{"compound": "Mg7Sn", "space_group": "Fm-3m, #225", "system": "(001) in-plane biaxial strain of +3%", "method": "SOGGA11", "density of states N(E) averaged over approximately EF ± 0.2 eV [states/eV per atom]": 0.436, "total energy per atom referenced to zero strain [meV atom⁻¹]": 6.258, "half-trace of the in-plane stress tensor (compression negative) [GPa]": 1.170}
{"compound": "Ag4AlGa3Te8", "space_group": "P1", "method": "r2SCAN", "remark": "doubtful: it includes the strain energy of another functional's geometry", "formation energy [eV atom⁻¹]": -0.3}
{"compound": "Pb4SSe2Te", "space_group": "I-42m, #121", "method": "SCAN0", "computed band gap [eV]": 1.7}
{"compound": "Ta2AuAg", "space_group": "Pmma, #51", "method": "r2SCAN", "theoretical density [g/cm^3]": 15.70, "average nearest-neighbor distance [Å]": 2.789, "lattice parameter a [Å]": 4.814, "unit cell dimension b [Å]": 4.819, "c-axis lattice parameter [Å]": 6.078, "avg. NN distance at the Ta site (14 neighbors) [Å]": 3.037}
{"compound": "Ag2P2O7", "space_group": "C2/m", "method": "PBEsol", "formation energy [eV atom⁻¹]": -1.5}
{"compound": "MnCo8", "space_group": "I4/mmm, #139", "method": "SevenNet-l3i5 (machine-learned potential)", "lowest zone-center optical phonon frequency (negative if imaginary) [cm-1]": 130.9}
{"compound": "C3H6N10O3", "space_group": "P1, #1", "system": "under 4 GPa", "method": "HSE06+D3(BJ)", "remark": "doubtful", "electron effective mass [m₀]": 4.49}
{"compound": "GeSe", "space_group": "P6_3/mmc, #194", "method": "HSE06", "density of states N(E) averaged over approximately EF ± 0.2 eV [states/eV per atom]": 0.106}
{"compound": "C2H6O6", "space_group": "P2_1/c, #14", "method": "HSE06+D3", "computed band gap [eV]": 5.5}
{"compound": "LiI", "space_group": "P6_3/mmc, #194", "experiment": "LiI (Fm-3m): volume = 27.00 Å³/atom (diffraction)", "method": "PET-OMAD-S+D3(BJ) (machine-learned potential)", "cell volume per atom [A^3/atom]": 24}
{"compound": "Cu4P3S4", "space_group": "P-1, #2", "method": "PBEsol", "computed direct band gap [eV]": 1.047}
{"compound": "Al7P6Sb", "space_group": "Cm, #8", "method": "evGW0@r2SCAN", "computed direct band gap [eV]": 1.489}
{"compound": "Pb2FeBiO6", "space_group": "Fm-3m, #225", "method": "MS1", "remark": "doubtful", "cell volume per atom [A^3/atom]": 14}
{"compound": "V8O15", "space_group": "P-1", "method": "HSE06", "remark": "doubtful", "computed band gap [eV]": 0.7}
{"compound": "CO2", "space_group": "C2/c, #15", "system": "under 3 GPa", "method": "r2SCAN+D3(BJ)", "orientationally averaged effective hole mass (harmonic average) [m₀]": 2.758}
{"compound": "Fe3Co6Ni2Pd4", "space_group": "P1, #1", "method": "EAM (force field)", "lowest zone-center optical phonon frequency (negative if imaginary) [cm-1]": 60.79}
{"compound": "L12 PdCu3", "space_group": "Pm-3m", "system": "+1.5% uniaxial strain along [110], other dimensions held", "method": "PBEsol", "remark": "doubtful: the k-mesh, or the interpolation on it, may be too coarse", "density of states N(E) averaged over approximately EF ± 0.2 eV [states/eV per atom]": 0.382, "mean carrier speed at the Fermi energy [10⁵ m/s]": 6.853}
{"compound": "TaPt6Sn", "space_group": "P4/mmm, #123", "system": "lattice fixed to that of TaPt6Ga", "method": "HSE06", "density of states N(E) averaged over approximately EF ± 0.2 eV [states/eV per atom]": 0.364, "shear modulus (VRH average) [GPa]": 107.3, "aggregate Young's modulus Y (VRH) [GPa]": 288.4, "single-crystal elastic constant C11 [GPa]": 432.4, "single-crystal elastic constant C12 [GPa]": 240.0, "single-crystal elastic constant C13 [GPa]": 249.4}
{"compound": "Ca3GeO", "space_group": "Imma, #74", "system": "+1% uniaxial strain parallel to [100]", "experiment": "unstrained Ca3GeO (Pm-3m): volume = 21.14 Å³/atom (diffraction)", "method": "r2SCAN+D3(BJ)-ATM", "cell volume per atom [A^3/atom]": 21}
{"compound": "GeAl2S4", "space_group": "C2/m, #12", "method": "RPA@r2SCAN", "formation energy [eV atom⁻¹]": -1.0}
{"compound": "LaZn2", "space_group": "Imma, #74", "experiment": "volume = 23.00 Å³/atom (diffraction)", "method": "PET-MAD-S 1.6 (machine-learned potential)", "cell volume per atom [A^3/atom]": 22}
{"compound": "TiTa2W6", "space_group": "P-31m, #162", "method": "mBEEF", "density of states N(E) averaged over approximately EF ± 0.2 eV [states/eV per atom]": 0.652}
{"compound": "C14H10Bi4", "space_group": "P-1", "method": "r2SCAN+D3(BJ)", "remark": "doubtful: the k-mesh, or the interpolation on it, may be too coarse", "theoretical density [g/cm^3]": 4.504, "average nearest-neighbor distance [Å]": 1.295, "lattice parameter a [Å]": 6.426, "unit cell dimension b [Å]": 7.881, "c-axis lattice parameter [Å]": 7.989, "avg. NN distance at the Bi site (2 neighbors) [Å]": 2.546}
{"compound": "COS", "space_group": "R3m, #160", "system": "(10-10) in-plane biaxial strain of +1%", "method": "rev-vdW-DF2", "computed band gap [eV]": 4.5}
{"compound": "Fe4NiAl5", "space_group": "P4/mmm", "method": "MACE-MPA-0 (machine-learned potential)", "shear modulus (VRH average) [GPa]": 93.51, "aggregate Young's modulus Y (VRH) [GPa]": 233.1, "single-crystal elastic constant C11 [GPa]": 221.8, "single-crystal elastic constant C12 [GPa]": 125.0, "single-crystal elastic constant C13 [GPa]": 114.9, "single-crystal elastic constant C33 [GPa]": 224.9}
{"compound": "Fe2PtCo3Ir2", "space_group": "Pmmm, #47", "method": "LDA", "net magnetic moment μ [μB per atom]": 0.9}
{"compound": "RuPtAgAl", "space_group": "F-43m", "method": "HSE06", "remark": "doubtful", "formation energy [eV atom⁻¹]": -0.1}
{"compound": "AuIn3P2Te2", "space_group": "P-4m2", "method": "PBEsol", "single-crystal elastic constant C44 [GPa]": 28.20, "VRH Poisson's ratio": 0.341, "longitudinal sound velocity vl (polycrystalline) [km s⁻¹]": 3.725, "vt (polycrystal) [km s⁻¹]": 1.830, "θD^el [K]": 199.7}
{"compound": "PtPdSi", "space_group": "Pnma", "method": "vdW-DF3-opt1", "remark": "doubtful: it includes the strain energy of another functional's geometry", "formation energy [eV atom⁻¹]": -0.7}
{"compound": "LiTmS2", "space_group": "R-3m, #166", "method": "PBEsol+SOC", "density of states N(E) averaged over approximately EF ± 0.2 eV [states/eV per atom]": 1.956, "largest on-site spin moment [μ_B]": 1.473, "largest absolute orbital contribution to an atom's magnetic moment [μ_B]": 2.539}
{"compound": "orthorhombic perovskite SrMoO3", "space_group": "Imma, #74", "system": "+0.75% uniaxial strain parallel to [001]", "method": "r2SCAN", "remark": "doubtful", "density of states N(E) averaged over approximately EF ± 0.2 eV [states/eV per atom]": 0.405}
{"compound": "C6Cl2N2S4", "space_group": "P2_1/c, #14", "system": "(001) in-plane biaxial strain of +1.2%", "method": "rVV10", "electron effective mass [m₀]": 1.50}